With MACE-MPA-0+D3(BJ) (machine-learned potential), we obtain for monoclinic CdO₆Sn₅ (Cm) a lowest ω_opt(Γ) (< 0 if imaginary) of 44.11 cm^-1. Calculations on Ag2FeMn3O8 (Pmc21) with PBE+U yield an average volume per atom of 10.9 Å³ per atom. With DFT (PBEsol), we obtain for monoclinic Fe₃GeNa₃O₈ (P2/m) a total magnetic moment per atom of 0.49 Bohr magnetons per atom. With DFT (PBEsol), we obtain for CoRuV4 (P4/mmm) a ΔEf of 0.40 eV atom⁻¹. With DFT (PBE), we obtain for rhombohedral GaInO₄Zn (R3m) (+2% biaxial strain parallel to (0001), zero out-of-plane strain) an electron band mass of 0.18 mₑ. In the lab, unstrained GaInO4Zn (amorphous) shows an electron mass of 0.34 m_e. With DFT (PBE), we obtain for CsGeClI2 (Pmmm) a computed direct gap Eg,dir of 2.012 eV. With LAK, we obtain for orthorhombic C₃Si₃SnTa (Pmm2) (using the GeSi₃C₃Sn cell parameters) an electronic DOS in a window of about ±0.2 eV centered on the Fermi energy of 0.180 states/eV per atom. With DFT (r2SCAN), we obtain for Si8C5Ge3 (Cm) (+2.4% uniaxial strain along [001], other dimensions held) an electronic DOS in a window of about ±0.4 eV centered on the Fermi energy of 0.102 states/eV per atom and an applied uniaxial stress (σ > 0 for tension) of 6.327 GPa. Calculations on beta-GaSe ((0001) plane strained biaxially by +1%) with PBE+D3(BJ) yield an average volume per atom of 24.9 Å³ per atom. In the lab, unstrained GaSe (P63/mmc) shows a volume of 24.24 Å³/atom (diffraction). With DFT (PBE), we obtain for orthorhombic CN₄Si₂ (Aea2) (remark: doubtful: it includes the strain energy of another functional's geometry) a ΔEf of -0.63 eV atom⁻¹. With DFT (PBEsol), we obtain for trigonal CdMg₄O₆Zn (P3̄m1) (remark: without LO-TO splitting) an ω_max(Γ) of 642 cm^-1. Calculations on orthorhombic Hf₂O₈TiZr (C222) with DFT (PBE) yield an average volume per atom of 13.6 Å³ per atom.